Simulation summary

compound	space group	case	method	remark	result	measured
BaIn2O4	Pnma	-	r2SCAN+rVV10	-	volume 14.1 Å³ per atom	BaIn2O4 (P21/c): volume = 14.68 Å³/atom (diffraction)
H in W (12 ppm vacancies, 500°C, −1 GPa)	-	-	PBE with harmonic transition-state theory and trapping	positive pressure is hydrostatic tension	log10 of the permeability in mol/(m s Pa^½) -15.02	-
Ni2Si	Pnma	compare: mixture	PBEsol	-	volume in PBEsol 10.61 Å³ per atom; formation energy in PBEsol -0.625 eV per atom	volume = 10.92 Å³/atom (diffraction), formation enthalpy = -141 kJ/mol (thermochemical value of Oelsen and Samson-Himmelstjerna)
LiSnP3O9	P-1	-	DD-r2SCANH with spin-orbit coupling	-	excess of the least direct gap over the band gap by DD-r2SCANH 0.15 eV	-